DFT results

Crystal, Symmetry, Case, Functional, Remark, Result, lab value
AgVF6, "C2/m, no. 12", -, r2SCAN, -, computed energy band gap 1.20 eV, -
LiCu2VS3Se, "Cm, no. 8", -, MACE-MPA-0 (machine-learned potential), -, transverse elastic wave velocity in the polycrystal 2.072 km s⁻¹; Debye temperature from elastic constants 242.3 K, -
Ba2GeTe4, "P2_1/m, no. 11", -, SCAN+rVV10, -, cell volume per atom 37.9 Å³/atom, -
Ta2Ti2CN3, "P3m1, no. 156", with the lattice vectors of Ta2W2CN3, LDA, -, D(E) averaged from about 0.2 eV below to about 0.2 eV above EF 0.772 states/eV per atom; spin polarization near EF 1.84 %; largest atomic spin magnetic moment 0.088 μB, -
TiNb2Si2, "P4/mbm, no. 127", -, r2SCAN, -, cell volume per atom 15.5 Å³/atom, -
Cr5Ru3, P4/mmm, -, LDA, -, D(E) averaged from about 0.2 eV below to about 0.2 eV above EF 1.326 states/eV per atom, -
Cd3Sc3Sb3SeS2, "Cm, no. 8", -, PET-OMat-S (machine-learned potential), -, bulk modulus B 37 GPa, -
Sc2ZnO4, R3m, at 12 GPa, AM05, -, cell volume per atom 11.4 Å³/atom, -
SrCO3, "R3m, no. 160", [1-100] axis strained uniaxially by +1%, BEEF-vdW, without LO-TO splitting, highest-frequency Γ mode without LO–TO splitting 1392 cm⁻¹, "unstrained SrCO3 (Pnma): highest zone-centre phonon 1546 cm⁻¹ (298 K, Raman spectroscopy)"
Ga7As4Sb3, R3m, at 2 GPa, MACE-MPA-0 (machine-learned potential), -, cell volume per atom 25.4 Å³/atom, -
Ti2Co, "I4/mmm, no. 139", -, OFR2, -, cell volume per atom 14.0 Å³/atom, Ti2Co (Fd-3m): volume 12.70 Å³/atom (diffraction)
ZnCdSe2, "P-4m2, no. 115", -, SCAN0, -, computed energy band gap 2.68 eV, "ZnCdSe2 (alloy, F-43m): band gap 2.1 eV (experimental value quoted from Adachi's 2009 compilation)"
K4GaI5, "I4, no. 79", with the lattice vectors of Rb4GaI5, PBEsol, -, computed energy band gap 3.18 eV, -
LuY4, I4/m, -, PBEsol, -, basal-plane resistivity scaling figure of merit (ρ0λ) 12.97 10⁻¹⁶ Ω m²; ρ0 × λ (∥ c) 9.981 10⁻¹⁶ Ω m²; Hill-averaged Poisson ratio 0.251; isotropic aggregate VP 3.620 km s⁻¹; transverse elastic wave velocity in the polycrystal 2.087 km s⁻¹; Debye temperature from elastic constants 221.9 K, -
MnPd2PtO6, "Cmmm, no. 65", -, LDA, -, D(E) averaged from about 0.2 eV below to about 0.2 eV above EF 0.413 states/eV per atom; spin polarization near EF -26.04 %; largest atomic spin magnetic moment 3.941 μB, -
Ta2CdCl6, "C2/m, no. 12", with the lattice vectors of V2CdCl6, SOGGA, -, D(E) averaged from about 0.2 eV below to about 0.2 eV above EF 0.340 states/eV per atom, -
Cd2Mg2SeTe3, "P3m1, no. 156", -, PET-OMat-S (machine-learned potential), without LO-TO splitting, highest-frequency Γ mode without LO–TO splitting 265 cm⁻¹, -
Mg5OSe4, "I-4m2, no. 119", -, PBEsol, -, total (electronic + ionic) dielectric constant 8.5, -
GaTe, "R-3m, no. 166", -, HSE06+D3(BJ), -, computed energy band gap 0.51 eV, GaTe (C2/m): band gap 1.66 eV (298 K)
SnGeSeTe, "P2_1/m, no. 11", -, rVV10, -, conduction-band effective mass 0.19 mₑ, -
Sn2GePb5, "Pm, no. 6", "ε_biax = +4.5% in the (001) plane, all other strains zero", r2SCAN, -, D(E) averaged from about 0.2 eV below to about 0.2 eV above EF 0.249 states/eV per atom; E_strain 34.93 meV atom⁻¹; half-trace of the in-plane stress tensor (compression negative) 2.938 GPa, -
SnZnS2, "R3m, no. 160", (0001)-plane biaxial strain: +0.75%, rev-vdW-DF2, -, cell volume per atom 24.9 Å³/atom, -
Ru2IrNi2Al5, "P4mm, no. 99", [100] axis strained uniaxially by -3%, SCAN, -, D(E) averaged from about 0.2 eV below to about 0.2 eV above EF 0.398 states/eV per atom, -
RuO2, "Pa-3, no. 205", -, GFN1-xTB (tight binding), -, cell volume per atom 9.7 Å³/atom, RuO2 (P42/mnm): volume 10.46 Å³/atom (diffraction)
AsTeCl, "P6_3mc, no. 186", -, LDA (VWN), -, hole effective mass (harmonic mean over directions) 0.657 mₑ, -
MgAg2SiSe4, "I-4, no. 82", -, r2SCAN+rVV10, -, hole effective mass (harmonic mean over directions) 0.964 mₑ, -
Be4SO3, "Amm2, no. 38", -, HSE06+BSE, -, index of refraction n at a wavelength of 589 nm accounting for electron-hole attraction 2.017, -
In3PAsN, "Imm2, no. 44", -, PET-MAD-S 1.6 (machine-learned potential), -, lowest ω_opt(Γ) (< 0 if imaginary) 51.48 cm⁻¹, -
Sr2Mg2Ag4Al3In, "Cm, no. 8", -, AM05, -, D(E) averaged from about 0.4 eV below to about 0.4 eV above EF 0.413 states/eV per atom, -
BiNbO4, "Cmc2_1, no. 36", [010] axis strained uniaxially by +2.25%, HSE06, -, computed energy band gap 3.69 eV, unstrained BiNbO4 (phase not stated): band gap 2.6 eV
Ta2Zr2MoP5, P-6m2, -, SCAN, -, D(E) averaged from about 0.2 eV below to about 0.2 eV above EF 0.588 states/eV per atom, -
CsCaCO3F, "P-6m2, no. 187", -, PBEsol, -, elastic constant C33 87.04 GPa; elastic constant C44 17.63 GPa; Hill-averaged Poisson ratio 0.329; isotropic aggregate VP 4.628 km s⁻¹; transverse elastic wave velocity in the polycrystal 2.338 km s⁻¹; Debye temperature from elastic constants 310.7 K, -